First-principles data

We ran SevenNet-l3i5 (machine-learned potential) on CaRhSi5 [P4/mmm, tetragonal] and found that its volume is 16.9 A^3/atom.

When Cu3AlS4 [I-42m, tetragonal] is calculated with r2SCAN+D3(BJ)-ATM+SOC, the volume is 17.7 A^3/atom.

When D0a TiCu3 is calculated with EAM (force field), the volume is 13.3 A^3/atom.

We ran hybrid DFT (HSE06) on Pb2Sn2HgS5 [Cm] (-0.75% biaxial strain in the (010) plane) and found that its volume is 25.8 A^3/atom.

We ran DFT (PBEsol) on LiGaO2 [I-42d, tetragonal] and found that its volume is 10.8 A^3/atom. Experiment gives LiGaO2 (Pna21) a volume of 10.75 Å³/atom (diffraction).

We ran DFT (PBEsol) on SrSn2Sb2 [C2/m, monoclinic] and found that its volume is 31.5 A^3/atom.

When β-AuSe ([001] axis strained uniaxially by +1.5%) is calculated with r2SCAN+D3(BJ), the volume is 23.5 A^3/atom. Experimentally, unstrained AuSe (C2/m) has a volume of 23.02 Å³/atom (diffraction).

We ran PET-OMAD-S (machine-learned potential) on AlGa3P2Sb2 [C2, monoclinic] ((100)-plane biaxial strain: -3%) and found that its volume is 23.2 A^3/atom.

When AgAlO2 [P63/mmc, hexagonal] ([0001] axis strained uniaxially by +3%) is calculated with DFT (r2SCAN), the volume is 11.2 A^3/atom. In the lab, unstrained AgAlO2 (P63/mmc) shows a volume of 11.09 Å³/atom (diffraction).

When Lu2B2O4SeS [Cm, monoclinic] is calculated with SevenNet-0 (machine-learned potential), the volume is 18.4 A^3/atom.

We ran r2SCAN+SOC on Ba2Cu3Ga [Pmm2, orthorhombic] and found that its volume is 25.4 A^3/atom.

When ZnSbAs2 [Cm] is calculated with SG4, the volume is 21.4 A^3/atom.

We ran HISS+SOC on chalcopyrite CuBSe2 and found that its volume is 16.8 A^3/atom.

When Mg5TiAl2 [C222] is calculated with DFT (r2SCAN), the volume is 19.8 A^3/atom.

When YZnNS [R-3m] is calculated with PET-OMat-S+D3(BJ) (machine-learned potential), the volume is 17.0 A^3/atom.

When In2Ga2SeS2Te [Cm, monoclinic] is calculated with SevenNet-0+D3(BJ) (machine-learned potential), the volume is 26.8 A^3/atom.